Relaxed structures from a DFT study of Li on Ge's site in GeO2 (P3121)

They can include metastable forms and reference structures, such as a clean host or a free molecule. Learned potentials proposed many of the starting structures, and made any amorphous part.

A periodic cell (Ge23LiO48, charge +1), relaxed in r2SCAN with forces of up to 0.26 eV/Å left:
72
Lattice="-4.9875 -8.6387 0 -9.9751 0 0 0 0 -11.3487" pbc="T T T"
Ge -11.104 -2.321 -11.231
O -4.118 -4.752 -10.776
O -6.574 -0.3 -10.802
O -9.286 -4.941 -10.737
O -1.566 -0.696 -10.692
O -8.096 -0.16 -10.701
O -13.352 -7.569 -10.131
O -8.69 -7.56 -10.06
O -6.385 -3.102 -10.087
O -11.401 -3.406 -9.863
Ge -5.319 -4.388 -9.537
Ge -10.365 -4.756 -9.356
Ge -2.627 -0.168 -9.414
Li -10.47 -8.608 -9.236
O -6.222 -5.842 -9.103
O -11.241 -6.208 -8.859
O -3.91 -1.294 -8.923
O -4.456 -3.958 -8.059
O -6.724 -8.334 -7.968
O -9.292 -4.253 -8.041
Ge -6.076 -6.736 -7.585
O -6.456 -0.135 -7.552
Ge -3.821 -2.414 -7.53
Ge -11.23 -7.057 -7.246
O -2.137 -2.605 -7.054
O -4.44 -6.919 -6.996
O -7.187 -2.696 -7.04
O -9.473 -7 -6.914
Ge -8.81 -3.22 -6.75
O -6.948 -5.879 -6.29
O -9.652 -1.808 -6.156
O -4.59 -1.648 -6.159
O -12.015 -5.955 -6.108
Ge -6.353 -1.478 -5.995
Ge -8.548 -6.23 -5.677
Ge -1.378 -1.853 -5.659
Ge -3.729 -6.113 -5.581
O -9.184 -4.511 -5.336
O -4.339 -4.498 -5.259
O -1.874 -0.253 -5.157
O -6.986 -0.087 -5.097
O -6.464 -2.647 -4.479
O -11.445 -2.984 -4.286
O -8.714 -7.061 -4.15
O -13.966 -7.112 -4.141
Ge -5.427 -3.952 -3.951
Ge -10.298 -4.225 -3.845
Ge -7.728 -8.452 -3.663
Ge -12.933 -8.465 -3.647
O -11.158 -5.679 -3.413
O -6.361 -5.365 -3.361
O -3.772 -1.128 -3.162
O -9.011 -1.138 -3.122
O -9.166 -3.919 -2.554
O -4.387 -3.756 -2.512
O -6.619 -8.048 -2.378
O -11.824 -8.162 -2.305
Ge -6.019 -6.43 -1.996
Ge -10.992 -6.66 -1.938
Ge -8.655 -2.361 -1.902
Ge -3.62 -2.322 -1.874
O -4.368 -6.789 -1.477
O -6.937 -2.48 -1.541
O -9.342 -7.014 -1.443
O -1.971 -2.727 -1.387
O -11.794 -5.868 -0.571
O -6.877 -5.907 -0.519
O -4.435 -1.74 -0.408
O -9.415 -2.167 -0.332
Ge -13.441 -6.246 -0.074
Ge -6.148 -1.964 -0.063
Ge -8.499 -6.369 -0.021

A periodic cell (Ge53LiO108, charge +1), relaxed in r2SCAN with forces of up to 0.32 eV/Å left:
162
Lattice="7.4813 -4.3193 -11.3487 0 8.6387 -11.3487 7.4813 4.3193 11.3487" pbc="T T T"
O 7.99 5.948 -18.353
O 7.888 2.442 -17.483
Ge 6.181 2.389 -17.009
O 5.683 3.989 -16.524
O 3.631 5.708 -15.629
O 8.554 5.707 -15.514
Ge 7.199 0.039 -15.164
Ge 4.677 4.392 -15.115
Ge 9.617 4.37 -15.05
O 8.601 3.008 -14.587
O 11.215 7.28 -14.627
O 6.141 7.377 -14.642
O 8.295 0.347 -13.839
O 5.726 4.744 -13.746
O 10.668 4.668 -13.667
Ge 6.423 6.293 -13.282
Ge 8.889 1.908 -13.239
Ge 11.409 6.202 -13.242
O 3.082 6.172 -12.877
O 5.535 1.666 -12.791
O 8.085 6.007 -12.785
O 8.05 2.472 -11.797
O 5.619 6.939 -11.836
O 10.62 6.871 -11.81
Ge 6.356 2.29 -11.356
Ge 8.941 6.617 -11.367
Ge 3.918 6.728 -11.449
O 5.749 3.878 -10.91
O 8.38 8.205 -10.854
O 3.506 8.402 -10.868
O 8.32 -0.511 -10.759
O 10.737 3.712 -10.773
O 13.294 8.173 -10.793
O 1.984 8.488 -10.672
O 3.674 5.656 -10.073
O 6.146 1.181 -9.996
O 8.675 5.527 -10.007
O 11.054 0.992 -9.921
O 13.668 5.564 -9.852
Ge 4.693 4.309 -9.566
Ge 9.667 4.178 -9.456
Ge 7.357 8.577 -9.488
Ge 12.208 8.57 -9.453
Ge 7.21 -0.109 -9.446
Li 4.557 8.59 -9.274
O 3.666 2.962 -9.089
O 6.221 -1.498 -9.01
O 8.585 2.89 -8.951
O 6.179 7.34 -8.998
O 11.121 7.257 -9.004
O 5.669 4.693 -8.151
O 8.137 0.294 -8.001
O 10.641 4.618 -8.049
O 13.153 8.929 -7.999
O 8.256 8.983 -8.038
Ge 3.85 1.933 -7.672
Ge 6.315 6.229 -7.601
Ge 11.243 6.204 -7.594
O 3.631 8.512 -7.605
Ge 6.329 -2.462 -7.528
Ge 8.77 1.864 -7.522
O 5.483 1.713 -7.084
O 2.853 5.912 -7.089
O 7.986 5.985 -7.124
O 12.902 5.961 -7.051
O 10.449 1.643 -7.038
Ge 1.25 5.353 -6.732
O 2.925 2.714 -6.362
O 5.513 -1.661 -6.177
O 12.944 2.613 -6.191
O 10.445 6.939 -6.2
O 5.488 6.953 -6.238
O 10.464 -1.733 -6.128
O 7.969 2.624 -6.147
Ge 3.73 7.113 -6.056
Ge 1.332 2.294 -5.789
Ge 3.837 -1.874 -5.685
Ge 11.277 2.37 -5.66
Ge 6.277 2.46 -5.684
Ge 8.774 6.694 -5.707
Ge 8.79 -1.941 -5.617
O 0.78 4.037 -5.36
O 5.664 4.061 -5.329
O 3.171 -0.313 -5.204
O 8.19 -0.337 -5.193
O 10.655 3.946 -5.192
O 8.105 8.25 -5.241
O 3.117 8.494 -5.139
O 3.598 5.935 -4.547
O 1.203 1.449 -4.269
O 6.105 1.385 -4.289
O 13.541 5.591 -4.284
O 8.604 5.656 -4.29
O 11.15 1.335 -4.232
O 6.261 10.076 -4.155
Ge 4.596 4.602 -4.013
Ge 2.231 0.086 -3.758
Ge 7.176 0.072 -3.804
Ge 9.652 4.333 -3.79
Ge 7.223 8.656 -3.766
Ge 12.209 0.015 -3.75
O 3.647 3.178 -3.485
O 13.803 2.911 -3.392
O 8.628 3.006 -3.262
O 11.163 7.339 -3.305
O 6.113 7.436 -3.185
O 5.62 4.774 -2.564
O 8.392 8.998 -2.487
O 8.201 0.383 -2.397
O 3.301 0.551 -2.447
O 10.705 4.697 -2.42
O 13.213 0.375 -2.339
Ge 3.955 2.153 -2.083
Ge 8.867 1.928 -1.884
Ge 13.916 1.922 -1.911
Ge 6.308 6.242 -1.9
Ge 11.341 6.255 -1.92
Ge 8.848 10.593 -1.924
O 5.596 1.817 -1.528
O 7.997 5.957 -1.46
O 0.615 1.641 -1.404
O 10.55 1.681 -1.429
O 3.065 5.931 -1.408
O 5.584 10.23 -1.373
O 13.064 2.67 -0.559
O 3.128 2.794 -0.646
O 10.491 6.93 -0.527
O 8.065 2.554 -0.433
O 5.529 6.731 -0.39
O 8.054 11.026 -0.419
Ge 1.535 2.346 -0.072
Ge 6.369 2.317 -0.024
Ge 11.403 2.355 -0.037
Ge 8.822 6.626 -0.049
Ge 3.86 6.447 0.093
Ge 6.371 10.898 0.057
O 10.75 3.905 0.478
O 8.136 8.161 0.478
O 5.725 3.805 0.63
O 1.71 1.082 1.258
O 6.161 1.11 1.277
O 11.224 1.282 1.351
O 8.651 5.568 1.354
Ge 9.7 4.251 1.851
Ge 7.133 8.457 1.893
Ge 4.621 3.997 2.004
O 8.656 2.929 2.362
O 6.06 7.14 2.354
O 3.773 2.518 2.48
O 10.679 4.673 3.266
O 8.192 8.687 3.297
O 5.569 4.527 3.404
Ge 8.859 1.927 3.803
Ge 6.207 6.112 3.784
Ge 3.859 1.596 4.048
O 10.542 1.715 4.258
O 7.89 5.866 4.281
O 5.6 1.693 4.408
O 8.099 2.656 5.219
Ge 6.419 2.446 5.753
O 5.789 4.019 6.22
O 8.606 3.158 8.148

A periodic cell (Ge23LiO48, charge +3), relaxed in r2SCAN with forces of up to 0.69 eV/Å left:
72
Lattice="-4.9875 -8.6387 0 -9.9751 0 0 0 0 -11.3487" pbc="T T T"
Ge -6.298 -1.875 -11.269
Ge -8.581 -6.127 -11.229
O -9.105 -4.489 -10.853
O -4.091 -4.426 -10.916
O -1.89 -0.267 -10.933
O -7.2 -0.38 -10.764
O -11.411 -2.945 -10
O -6.328 -2.978 -9.899
O -8.577 -7.038 -9.714
Ge -9.805 -3.518 -9.601
Ge -5.19 -4.268 -9.546
Ge -7.71 -8.546 -9.416
O -7.06 -0.197 -9.328
O -10.957 -8.027 -9.121
O -11.429 -6.572 -9.129
O -6.072 -5.723 -9.098
O -3.821 -1.192 -8.947
O -8.924 -2.319 -8.642
O -6.451 -8.312 -8.153
O -4.213 -3.936 -8.123
O -9.825 -4.484 -7.971
Li -9.438 -0.51 -7.891
Ge -5.968 -6.678 -7.629
Ge -10.733 -6.047 -7.564
Ge -3.696 -2.34 -7.609
O -4.32 -7.066 -7.075
O -2.025 -2.537 -7.099
Ge -8.8 -3.166 -6.997
O -9.452 -7.047 -6.902
O -7.066 -3.124 -6.751
O -6.853 -6.019 -6.254
O -11.887 -5.664 -6.31
O -4.597 -1.733 -6.224
O -9.569 -1.832 -6.111
Ge -13.461 -6.215 -5.739
Ge -8.467 -6.307 -5.633
Ge -6.183 -2.101 -5.583
Ge -1.303 -1.942 -5.62
O -9.126 -4.598 -5.387
O -4.268 -4.711 -5.221
O -6.928 -0.545 -5.241
O -1.851 -0.348 -5.153
O -13.568 -7.184 -4.277
O -11.404 -3.084 -4.286
O -8.681 -7.183 -4.135
O -6.173 -3 -4.051
Ge -10.194 -4.292 -3.9
Ge -5.283 -4.484 -3.812
Ge -7.727 -0.002 -3.758
Ge -2.813 -0.016 -3.711
O -10.989 -5.811 -3.569
O -6.33 -5.795 -3.352
O -3.937 -1.335 -3.351
O -8.905 -1.182 -3.182
O -9.204 -3.924 -2.506
O -11.631 -8.269 -2.404
O -6.797 -8.375 -2.285
O -4.265 -4.066 -2.285
Ge -10.985 -6.675 -2.016
Ge -6.223 -6.769 -1.863
Ge -8.717 -2.349 -1.87
Ge -3.846 -2.288 -1.879
O -4.508 -6.828 -1.41
O -2.181 -2.607 -1.437
O -7.056 -2.563 -1.345
O -9.47 -6.94 -1.173
Ge -3.68 -5.358 -0.962
O -11.949 -5.65 -0.932
O -6.958 -5.905 -0.527
O -4.646 -1.579 -0.495
O -9.607 -1.865 -0.416
Ge -1.365 -1.867 -0.076

A periodic cell (Ge23LiO48, charge +3), relaxed in r2SCAN with forces of up to 0.39 eV/Å left:
72
Lattice="-4.9875 -8.6387 0 -9.9751 0 0 0 0 -11.3487" pbc="T T T"
Ge -6.237 -2.01 -11.3
Ge -11.088 -1.948 -11.266
O -9.285 -4.681 -10.871
O -6.908 -0.372 -10.9
O -4.07 -4.502 -10.766
O -1.793 -0.379 -10.85
Li -10.902 -7.496 -10.122
O -8.902 -7.37 -10.014
O -6.384 -3.05 -9.9
O -11.161 -2.917 -9.783
O -8.018 -0.513 -9.848
Ge -5.28 -4.356 -9.471
Ge -2.828 -0.038 -9.46
Ge -10.229 -4.353 -9.417
O -12.93 -8.081 -9.096
O -6.194 -5.815 -9.116
O -11.212 -5.797 -9.046
O -3.887 -1.367 -9.005
O -11.793 -8.321 -8.104
O -9.113 -4.227 -8.056
O -6.857 -8.293 -8.029
O -4.37 -3.995 -8.008
Ge -6.133 -6.745 -7.613
Ge -3.723 -2.416 -7.59
Ge -11.224 -6.704 -7.505
O -2.056 -2.676 -7.083
O -9.584 -7.078 -6.985
O -4.492 -6.951 -7.03
Ge -8.687 -3.289 -6.666
O -6.988 -2.946 -6.703
O -7.025 -5.966 -6.283
O -12.035 -5.872 -6.207
O -9.55 -1.851 -6.188
O -4.496 -1.665 -6.187
Ge -8.627 -6.359 -5.707
Ge -1.284 -1.91 -5.711
Ge -3.699 -6.221 -5.64
Ge -6.088 -1.951 -5.532
O -9.185 -4.607 -5.329
O -6.798 -0.376 -5.208
O -1.828 -0.317 -5.213
O -4.269 -4.647 -5.075
O -11.375 -2.967 -4.284
O -13.797 -7.276 -4.229
O -8.771 -7.244 -4.198
O -6.157 -2.86 -4
Ge -10.281 -4.25 -3.849
Ge -7.787 -0.004 -3.79
Ge -2.788 -0.008 -3.764
Ge -5.288 -4.34 -3.688
O -11.165 -5.728 -3.549
O -6.359 -5.651 -3.265
O -8.781 -1.38 -3.32
O -3.79 -1.384 -3.279
O -9.261 -3.982 -2.455
O -11.737 -8.258 -2.411
O -6.759 -8.336 -2.351
O -4.192 -4.031 -2.183
Ge -11.048 -6.685 -2.066
Ge -6.186 -6.75 -1.883
Ge -8.631 -2.42 -1.901
Ge -3.65 -2.278 -1.777
O -4.489 -6.801 -1.387
O -6.994 -2.757 -1.35
O -9.479 -6.991 -1.35
O -2.048 -2.717 -1.225
Ge -3.66 -5.354 -0.865
O -11.942 -5.787 -0.797
O -6.95 -5.996 -0.489
O -9.455 -1.73 -0.507
O -4.599 -1.594 -0.476
Ge -8.61 -6.223 -0.011

A periodic cell (Ge53LiO108, charge +3), relaxed in r2SCAN with forces of up to 0.23 eV/Å left:
162
Lattice="7.4813 -4.3193 -11.3487 0 8.6387 -11.3487 7.4813 4.3193 11.3487" pbc="T T T"
O 7.948 2.482 -17.484
Ge 6.251 2.425 -16.956
O 5.72 4.011 -16.484
O 3.66 5.732 -15.63
O 8.615 5.65 -15.608
O 6.262 1.378 -15.5
Ge 7.235 0.004 -15.118
Ge 9.69 4.342 -15.15
Ge 4.666 4.395 -15.098
O 8.727 2.901 -14.697
O 11.165 7.232 -14.61
O 6.115 7.373 -14.628
O 10.661 4.636 -13.708
O 5.68 4.747 -13.702
O 8.346 0.295 -13.64
Ge 8.907 2.059 -13.178
Ge 11.34 6.189 -13.19
Ge 6.32 6.317 -13.226
O 5.541 1.715 -12.759
O 3.013 6.004 -12.772
O 7.984 6.038 -12.739
Ge 8.807 -1.03 -12.252
O 7.981 2.703 -11.855
O 10.51 6.914 -11.817
O 5.476 7.01 -11.824
Ge 3.823 6.649 -11.354
Ge 6.306 2.435 -11.343
Ge 8.833 6.702 -11.34
Ge 13.828 6.657 -11.286
O 5.702 4.006 -10.86
O 3.15 8.28 -10.886
O 8.231 8.285 -10.855
O 8.358 -0.149 -10.843
O 10.701 3.924 -10.844
O 13.197 8.239 -10.845
O 6.149 1.341 -9.961
O 11.161 1.281 -9.881
O 8.634 5.64 -9.942
O 3.622 5.663 -9.918
O 13.765 5.695 -9.793
O 2.088 8.089 -9.785
Ge 7.23 0.04 -9.478
Ge 4.685 4.336 -9.453
Ge 7.213 8.623 -9.462
Ge 9.678 4.315 -9.448
Ge 12.19 8.624 -9.443
O 6.3 -1.399 -9.09
O 3.688 2.959 -9.009
O 8.665 2.954 -8.981
O 6.141 7.314 -8.991
O 11.169 7.279 -8.955
O 2.14 9.162 -9.047
O 8.229 0.355 -8.065
O 3.32 8.965 -8.071
O 5.678 4.698 -8.043
O 10.688 4.662 -8.044
O 8.165 9.021 -8.04
O 13.202 9.009 -8.044
Ge 6.341 -2.364 -7.599
Ge 3.902 1.919 -7.605
Ge 8.869 1.922 -7.561
Ge 6.34 6.26 -7.582
Ge 11.3 6.23 -7.542
O 8.001 -2.606 -7.062
O 8.001 6.019 -7.075
O 5.548 1.701 -7.043
O 10.535 1.663 -7.048
O 5.498 10.278 -6.988
O 12.942 5.935 -6.946
O 2.983 5.737 -6.776
Ge 1.295 5.357 -6.645
O 3.014 2.693 -6.263
O 5.494 -1.604 -6.247
O 8.058 2.628 -6.162
O 5.486 7.018 -6.229
O 10.489 6.958 -6.157
O 10.448 -1.613 -6.131
O 13.015 2.611 -6.127
Ge 3.84 -1.882 -5.712
Ge 1.42 2.267 -5.712
Ge 6.384 2.44 -5.671
Ge 8.818 6.711 -5.668
Ge 8.765 -1.898 -5.647
Ge 11.33 2.375 -5.64
Ge 3.894 6.714 -5.59
O 3.167 -0.323 -5.205
O 8.152 -0.327 -5.173
O 0.854 4.025 -5.242
O 5.786 4.042 -5.225
O 10.733 3.958 -5.168
O 3.177 8.283 -5.228
O 8.175 8.275 -5.186
O 8.645 5.653 -4.264
O 11.165 1.323 -4.224
O 1.251 1.429 -4.19
O 6.164 1.434 -4.227
O 6.163 9.956 -4.198
O 3.791 5.75 -4.112
Ge 12.161 -0.056 -3.776
Ge 2.223 -0.011 -3.75
Ge 7.166 0.062 -3.76
Ge 9.704 4.337 -3.781
Ge 4.836 4.371 -3.78
Ge 7.199 8.6 -3.754
O 3.752 3.018 -3.436
O 13.733 2.958 -3.373
O 8.679 2.989 -3.3
O 6.179 7.252 -3.27
O 11.166 7.324 -3.311
O 8.619 11.668 -3.248
O 13.22 0.318 -2.396
O 3.25 0.406 -2.378
O 8.197 0.378 -2.361
O 10.729 4.699 -2.386
O 8.22 8.976 -2.366
O 5.79 4.632 -2.322
Ge 3.926 1.986 -2.024
Ge 8.894 1.926 -1.913
Ge 13.752 1.904 -1.924
Ge 11.338 6.273 -1.897
Ge 8.805 10.555 -1.878
Ge 6.397 6.225 -1.845
O 10.552 1.671 -1.396
O 0.493 1.85 -1.423
O 8.066 6.005 -1.357
O 5.491 1.666 -1.314
O 3.01 5.917 -1.268
O 5.506 10.214 -1.293
O 3.006 2.842 -0.743
O 12.98 2.695 -0.563
O 8.088 2.64 -0.498
O 5.543 6.918 -0.461
O 10.547 6.976 -0.483
O 8.009 11.221 -0.457
Ge 6.432 2.428 -0.02
Ge 11.332 2.397 0.014
Ge 8.887 6.713 0.036
Ge 3.895 6.68 0.085
O 5.749 3.956 0.511
O 10.706 3.962 0.504
O 8.216 8.268 0.532
Li 4.153 1.105 1.291
O 6.125 1.288 1.33
O 11.183 1.345 1.419
O 8.684 5.672 1.449
Ge 4.736 4.277 1.921
Ge 9.699 4.312 1.911
Ge 7.21 8.572 1.94
O 3.798 2.82 2.339
O 8.629 2.995 2.387
O 6.133 7.258 2.407
O 10.715 4.668 3.32
O 8.3 8.745 3.336
O 5.697 4.616 3.354
Ge 8.822 1.94 3.792
Ge 6.302 6.202 3.816
Ge 3.84 1.954 3.909
O 10.497 1.7 4.265
O 7.975 5.924 4.323
O 8.014 2.628 5.206
Ge 6.364 2.35 5.737
O 5.694 3.919 6.174

A periodic cell (Ge23LiO48, charge +2, atomic moments summing to 0.8 μB), relaxed in r2SCAN with forces of up to 0.49 eV/Å left:
72
Lattice="-4.9875 -8.6387 0 -9.9751 0 0 0 0 -11.3487" pbc="T T T"
Ge -6.204 -1.808 -11.264
Ge -8.684 -6.08 -11.229
O -1.912 -0.257 -10.956
O -4.289 -4.444 -10.938
O -9.094 -4.434 -10.794
O -6.626 -0.109 -10.817
O -11.502 -2.912 -10.069
O -8.727 -7.077 -9.758
O -6.284 -2.809 -9.817
Ge -7.786 -8.527 -9.475
Ge -5.249 -4.192 -9.487
Ge -10.147 -3.892 -9.467
O -7.303 -0.018 -9.444
O -11.152 -5.446 -9.17
O -6.229 -5.574 -9.007
O -9.144 -2.354 -8.891
O -3.83 -1.188 -8.909
O -11.509 -8.275 -8.551
O -6.511 -8.242 -8.23
Li -9.823 -0.625 -8.211
O -4.157 -3.933 -8.132
O -9.501 -4.437 -7.677
Ge -6.034 -6.634 -7.616
Ge -10.652 -5.926 -7.571
Ge -3.579 -2.358 -7.609
Ge -8.617 -2.909 -7.286
O -4.352 -6.994 -7.176
O -1.887 -2.559 -7.147
O -9.458 -7.059 -6.923
O -6.916 -2.951 -6.902
O -11.846 -5.799 -6.287
O -6.86 -6.091 -6.166
O -4.417 -1.797 -6.162
O -9.432 -1.722 -6.232
Ge -13.454 -6.28 -5.792
Ge -11.095 -1.996 -5.654
Ge -8.507 -6.358 -5.584
Ge -6.048 -2.09 -5.593
O -4.233 -4.783 -5.199
O -6.738 -0.522 -5.22
O -1.745 -0.43 -5.167
O -9.013 -4.721 -5.099
O -13.621 -7.317 -4.376
O -11.258 -3.117 -4.32
O -8.75 -7.387 -4.184
O -6.177 -3.074 -4.119
Ge -5.294 -4.554 -3.829
Ge -10.147 -4.372 -3.772
Ge -7.702 -0.066 -3.809
Ge -2.791 -0.147 -3.777
O -11.117 -5.794 -3.442
O -3.88 -1.492 -3.403
O -6.387 -5.817 -3.33
O -8.789 -1.363 -3.317
O -11.732 -8.302 -2.369
O -6.836 -8.439 -2.318
O -4.253 -4.144 -2.3
O -9.281 -3.943 -2.303
Ge -6.317 -6.828 -1.857
Ge -11.097 -6.718 -1.933
Ge -3.758 -2.383 -1.899
Ge -8.689 -2.345 -1.842
O -2.086 -2.64 -1.465
O -4.597 -6.887 -1.408
O -7.036 -2.55 -1.274
O -9.536 -6.933 -1.176
Ge -3.784 -5.421 -0.92
O -12.064 -5.747 -0.798
O -7.039 -5.961 -0.522
O -9.587 -1.574 -0.537
O -4.552 -1.635 -0.539
Ge -1.293 -1.837 -0.098

A periodic cell (Ge53LiO108, charge +2, atomic moments summing to 0.9 μB), relaxed in r2SCAN:
162
Lattice="7.4813 -4.3193 -11.3487 0 8.6387 -11.3487 7.4813 4.3193 11.3487" pbc="T T T"
Li 7.673 4.197 -19.244
O 7.984 2.744 -17.688
Ge 6.385 2.401 -16.989
O 5.751 3.97 -16.505
O 8.589 5.538 -15.762
O 3.668 5.681 -15.613
O 6.316 1.395 -15.533
Ge 9.691 4.271 -15.244
Ge 7.199 -0.058 -15.139
Ge 4.693 4.337 -15.127
O 8.701 2.867 -14.761
O 11.121 7.225 -14.678
O 6.133 7.307 -14.676
O 10.613 4.626 -13.783
O 5.635 4.73 -13.687
O 8.268 0.31 -13.609
Ge 11.284 6.177 -13.259
Ge 8.857 2.06 -13.219
Ge 6.262 6.31 -13.219
O 7.904 -2.441 -12.771
O 5.51 1.743 -12.759
O 7.933 6.028 -12.743
O 2.971 6.204 -12.606
Ge 8.734 -0.991 -12.265
O 7.951 2.786 -11.916
O 10.474 6.898 -11.871
O 5.47 7.081 -11.833
Ge 6.277 2.544 -11.392
Ge 8.799 6.712 -11.366
Ge 11.359 2.388 -11.304
Ge 13.742 6.67 -11.336
Ge 3.839 6.838 -11.215
O 8.268 -0.106 -10.859
O 10.719 3.965 -10.871
O 5.644 4.104 -10.899
O 13.089 8.246 -10.885
O 8.23 8.305 -10.884
O 3.455 8.56 -10.631
O 6.14 1.51 -9.962
O 11.152 1.321 -9.917
O 8.652 5.663 -9.949
O 13.637 5.672 -9.874
O 3.659 5.782 -9.824
Ge 7.179 0.178 -9.497
Ge 9.718 4.354 -9.463
Ge 7.247 8.663 -9.46
Ge 12.123 8.663 -9.475
O 2.681 8.76 -9.473
Ge 4.704 4.409 -9.429
O 6.147 -1.191 -9.082
O 8.705 2.991 -8.996
O 3.665 3.069 -8.969
O 1.133 7.233 -8.973
O 6.23 7.306 -8.994
O 11.136 7.346 -8.888
O 3.514 8.78 -8.297
O 13.277 9.127 -8.181
O 8.205 0.405 -8.088
O 5.779 4.701 -8.065
O 10.736 4.694 -8.06
O 8.271 9.016 -8.067
Ge 6.223 -2.185 -7.638
Ge 8.902 1.95 -7.585
Ge 3.886 1.982 -7.591
Ge 1.425 6.14 -7.598
Ge 6.425 6.266 -7.582
Ge 11.343 6.25 -7.515
O 7.901 -2.619 -7.192
O 5.562 1.736 -7.114
O 10.562 1.67 -7.077
O 8.087 6.035 -7.064
O 5.55 10.227 -7.078
O 3.048 5.859 -7.013
O 13.017 6.008 -7.012
O 10.474 -1.891 -6.321
O 5.475 -1.573 -6.185
O 8.086 2.621 -6.176
O 3.052 2.654 -6.186
O 5.562 6.963 -6.204
O 13.039 2.592 -6.127
O 10.55 6.943 -6.104
Ge 8.811 -2.004 -5.779
Ge 1.397 2.381 -5.681
Ge 6.405 2.4 -5.71
Ge 11.353 2.369 -5.658
Ge 3.915 6.657 -5.692
Ge 3.812 -1.868 -5.641
Ge 8.868 6.72 -5.634
O 8.215 -0.442 -5.252
O 3.204 8.224 -5.304
O 10.737 3.942 -5.172
O 5.818 3.989 -5.224
O 8.24 8.289 -5.151
O 3.191 -0.308 -5.132
O 0.806 3.967 -5.123
O 6.207 1.322 -4.323
O 11.14 1.301 -4.262
O 1.179 1.401 -4.226
O 8.661 5.645 -4.25
O 3.762 5.676 -4.237
O 6.165 9.953 -4.246
Ge 12.146 -0.071 -3.813
Ge 7.212 -0.039 -3.843
Ge 4.808 4.322 -3.822
Ge 9.704 4.308 -3.783
Ge 2.18 0.036 -3.725
Ge 7.234 8.644 -3.743
O 3.778 2.945 -3.437
O 8.658 2.972 -3.319
O 13.549 3.043 -3.277
O 6.2 7.299 -3.276
O 11.143 7.307 -3.32
O 8.627 11.655 -3.263
O 8.222 0.326 -2.441
O 13.187 0.314 -2.424
O 5.747 4.659 -2.366
O 10.716 4.68 -2.379
O 3.144 0.436 -2.295
O 8.247 9.033 -2.344
Ge 3.874 1.998 -1.953
Ge 8.823 1.899 -1.93
Ge 13.677 1.909 -1.911
Ge 6.375 6.233 -1.879
Ge 11.304 6.266 -1.901
Ge 8.79 10.628 -1.832
O 10.488 1.664 -1.399
O 8.042 6.012 -1.371
O 5.458 10.233 -1.37
O 5.469 1.672 -1.325
O 2.981 5.983 -1.318
O 2.944 2.959 -0.768
O 8.015 2.605 -0.528
O 12.919 2.63 -0.503
O 5.529 6.933 -0.492
O 10.512 6.987 -0.496
O 7.904 11.327 -0.489
Ge 6.36 2.401 0.017
Ge 11.244 2.414 0.006
Ge 8.845 6.749 0.017
O 5.734 3.978 0.48
O 10.638 3.991 0.474
O 8.183 8.31 0.5
O 6.207 1.373 1.444
O 11.104 1.385 1.442
O 8.664 5.731 1.451
Ge 4.727 4.309 1.891
Ge 9.681 4.374 1.912
Ge 7.171 8.614 1.915
O 3.704 2.924 2.295
O 8.638 3.047 2.405
O 6.136 7.274 2.394
O 5.72 4.646 3.312
O 10.755 4.725 3.271
O 8.171 8.912 3.351
Ge 3.93 1.839 3.652
Ge 8.846 1.96 3.782
Ge 6.35 6.218 3.8
O 10.528 1.761 4.278
O 8.027 5.994 4.297
O 8.011 2.614 5.195
Ge 6.342 2.333 5.674
O 5.646 3.889 6.117

A periodic cell (Ge23LiO48, charge +3), relaxed in HSE06 with forces of up to 0.81 eV/Å left:
72
Lattice="-4.9875 -8.6387 0 -9.9751 0 0 0 0 -11.3487" pbc="T T T"
Ge -8.716 -6.3 -11.332
Ge -11.049 -1.96 -11.295
O -9.362 -4.779 -10.83
O -4.094 -4.505 -10.811
O -6.759 -0.433 -10.786
O -1.695 -0.398 -10.847
O -8.812 -7.44 -9.984
O -6.365 -3.079 -10.008
O -11.113 -2.889 -9.824
O -7.866 -0.564 -9.765
Ge -5.259 -4.325 -9.515
Li -5.325 -0.004 -9.471
Ge -2.643 -0.004 -9.459
Ge -10.249 -4.331 -9.41
O -12.856 -8.115 -9.13
O -6.115 -5.772 -9.102
O -11.345 -5.587 -8.921
O -3.825 -1.21 -8.941
O -6.691 -8.251 -8.064
O -11.729 -8.229 -8.13
O -9.089 -4.144 -8.111
O -4.38 -3.869 -8.092
Ge -6.059 -6.691 -7.623
Ge -3.732 -2.349 -7.592
Ge -11.239 -6.609 -7.528
O -9.603 -6.994 -7.051
O -2.105 -2.619 -7.07
O -4.462 -6.872 -7.005
Ge -8.696 -3.324 -6.67
O -7.025 -2.958 -6.647
O -7.035 -5.993 -6.346
O -12.02 -5.941 -6.15
O -9.582 -1.937 -6.172
O -4.577 -1.636 -6.247
Ge -8.612 -6.386 -5.779
Ge -1.284 -1.976 -5.689
Ge -3.67 -6.228 -5.603
Ge -6.115 -1.953 -5.532
O -9.17 -4.647 -5.372
O -6.821 -0.415 -5.167
O -1.797 -0.412 -5.171
O -4.251 -4.685 -5.034
O -8.721 -7.286 -4.31
O -11.375 -3.094 -4.341
O -13.793 -7.298 -4.244
O -6.077 -2.846 -4.022
Ge -10.261 -4.322 -3.884
Ge -7.805 -0.005 -3.785
Ge -2.76 -0.005 -3.784
Ge -5.272 -4.327 -3.692
O -11.054 -5.812 -3.56
O -8.806 -1.35 -3.328
O -3.741 -1.357 -3.26
O -6.378 -5.562 -3.235
O -9.247 -3.963 -2.539
O -11.813 -8.232 -2.401
O -6.78 -8.241 -2.399
O -4.186 -3.998 -2.201
Ge -11.099 -6.695 -2.044
Ge -8.661 -2.422 -1.97
Ge -6.264 -6.677 -1.883
Ge -3.631 -2.26 -1.792
O -4.588 -6.714 -1.395
O -7.035 -2.712 -1.427
O -9.564 -7.017 -1.324
O -2.052 -2.65 -1.227
O -12.007 -5.681 -0.936
Ge -3.705 -5.323 -0.905
O -9.451 -1.783 -0.564
O -7.09 -6.032 -0.505
O -4.623 -1.655 -0.519
Ge -6.259 -2.049 -0.045
